Simulation summary

r2SCAN+rVV10 run on AlPO4-34 (space group R-3) finished: volume = 22.8 Å³ per atom [measured: AlPO4 (P3221): volume = 12.88 Å³/atom (298 K, diffraction)]